Calculated properties

Ba2AsPBr2 (space group P1, #1), 1 + 1 superlattice / SevenNet-l3i5 (machine-learned potential) / enthalpy of formation: -1.0 eV atom⁻¹
VSSe, ultrathin sheet, two layers, turned 180°, Se over Se / PBE+D3(BJ) / a-axis lattice constant: 3.222 angstrom / average nearest-neighbor distance: 2.386 angstrom / separation of the outermost nuclei along the surface normal: 8.974 angstrom / centre-to-centre interlayer spacing: 5.910 angstrom
NiSn (space group P63/mmc) / PBEsol / density of states within about 0.4 eV of the Fermi energy: 0.505 states/eV per atom
SnHfCl8 (space group P-1, #2), 2 + 2 superlattice / r2SCAN+D3(BJ) / mean atomic volume: 27 Å³ per atom
ordered MnSb0.5As0.5 (space group P-6m2, #187), 3 + 3 superlattice / MACE-MPA-0 (machine-learned potential) / mean atomic volume: 18 Å³ per atom
WNbSe2Te2 (space group P3m1, #156) / LDA (remark: doubtful) / density of states within about 0.4 eV of the Fermi energy: 0.446 states/eV per atom
Ti2Zr2SiGe (space group Amm2), 1 + 1 superlattice / PET-OMAD-S (machine-learned potential) / enthalpy of formation: -0.7 eV atom⁻¹
MoSSe (space group P-6m2, #187) / LDA / calculated band-gap energy: 0.6 eV; vs measured: MoSSe (P3m1): optical gap 1.78 eV (film, 1 layer, 0 K, photoluminescence of the neutral exciton)
zinc-blende InSb (space group F-43m) / PBE (remark: doubtful) / isotropic shear modulus μ (Hill approximation): 18.60 GPa / polycrystalline Young's modulus (Hill): 47.74 GPa / second-order elastic constant C11: 53.32 GPa / second-order elastic constant C12: 28.34 GPa / second-order elastic constant C44: 24.30 GPa / polycrystalline Poisson's ratio ν (Hill average): 0.283; vs measured: shear modulus 23 GPa (isotropic average), Young's modulus 61.9 GPa (zincblende, isotropic polycrystal average), C11 69.18 GPa (sphalerite, single crystal, extrapolated to 0 K), C12 36.5 GPa (300 K), C44 30.2 GPa (cubic ZnS structure), Poisson's ratio 0.27 (sphalerite)
GaAlIn4N6 (space group Pm, #6), 1 + 1 superlattice / PET-OMAD-S+D3(BJ) (machine-learned potential) / isotropic shear modulus μ (Hill approximation): 59.22 GPa / polycrystalline Young's modulus (Hill): 157.3 GPa
SnS2 (tin(IV) sulfide), ultrathin sheet, two layers, parallel, S over Sn / HSEsol / electron affinity χ: 5.3 eV
cubic CsSnBr3 (space group Pm-3m) / PBEsol / mean atomic volume: 38 Å³ per atom
ordered Ta0.5Nb0.5O2F (space group Pmma, #51), 2 + 2 superlattice / B3LYP / calculated band-gap energy: 2.9 eV
SnZnTe2, sheet, two layers, parallel, Te over Zn / PBE+D3(BJ) (remark: doubtful) / electron affinity χ: 5.4 eV
GeC (germanium carbide) (space group P-6m2, #187) / rev-vdW-DF2 / conduction-band effective mass: 0.38 m_e
CoTa2 (space group Fm-3m) / PBE / net magnetization: 0.2 μB per atom
CoPdPtNi2 (space group Pm), 1 + 1 superlattice / PBEsol / net magnetization: 0.7 μB per atom
ferroelectric lithium tantalate / PBEsol / mean atomic volume: 10 Å³ per atom; vs measured: volume 10.57 Å³/atom (293 K, diffraction)
Al2Co4WTi (space group P4/mmm, #123), 1 + 1 superlattice / PET-OMat-S (machine-learned potential) / second-order elastic constant C44: 104.0 GPa / polycrystalline Poisson's ratio ν (Hill average): 0.299 / longitudinal wave speed cL in a polycrystal: 5.945 km/s / speed of sound (shear waves, polycrystal): 3.182 km/s / ΘD (elastic): 453.7 K
ordered Al0.5Ga0.5Sb (space group P3m1, #156), 2 + 2 superlattice / PBEsol / mean atomic volume: 29 Å³ per atom
ordered Cd0.5Hg0.5S (space group P3m1, #156), 1 + 1 superlattice / Stillinger-Weber (force field) / mean atomic volume: 25 Å³ per atom
NbTaCN (space group P3, #143), 2 + 2 superlattice / PBEsol / ρ: 10.76 g/cm3 / average nearest-neighbor distance: 2.100 angstrom / a-axis lattice constant: 5.224 angstrom / lattice parameter c: 11.75 angstrom / average distance d_avg from N to the 5 nearest atoms: 2.151 angstrom / average distance d_avg from C to the 5 nearest atoms: 2.156 angstrom
ordered AlTe0.5Se0.5, ultrathin sheet / PET-OMat-S+D3(BJ) (machine-learned potential) / enthalpy of formation: -0.4 eV atom⁻¹
CuI (cuprous iodide), ultrathin sheet, two layers, turned 180°, I over a hollow / PBE+D3(BJ) / bilayer E_bind per unit area: 0.322 J/m2
GeBiSbS4, ultrathin sheet / rev-vdW-DF2 / a-axis lattice constant: 3.888 angstrom / average nearest-neighbor distance: 2.678 angstrom / separation of the outermost nuclei along the surface normal: 10.12 angstrom
Nb2TiMoN4 (space group P-3m1), 2 + 2 superlattice / PBEsol / calculated band-gap energy: 0.0 eV
KLiNb2O6 (space group R3) / PBE / conduction-band effective mass: 0.97 m_e
ordered Mo0.5W0.5B2 (space group P-6m2, #187), 2 + 2 superlattice / PET-MAD-S 1.6 (machine-learned potential) / mean atomic volume: 9 Å³ per atom
ordered Mg0.25Zn0.25Cd0.5Se (space group Pm, #6), 1 + 1 superlattice / PBE / calculated band-gap energy: 1.0 eV
AlBSb2 (space group P-4m2, #115) / PBE / mean atomic volume: 24 Å³ per atom
WTe2, sheet, two layers, turned 180°, Te over a hollow / rev-vdW-DF2 / a-axis lattice constant: 3.539 angstrom / average nearest-neighbor distance: 2.733 angstrom / separation of the outermost nuclei along the surface normal: 10.96 angstrom / centre-to-centre interlayer spacing: 7.335 angstrom
Bi2S3 (bismuth trisulfide), ultrathin sheet, two layers, parallel, S over Bi / LDA / electron affinity χ: 5.6 eV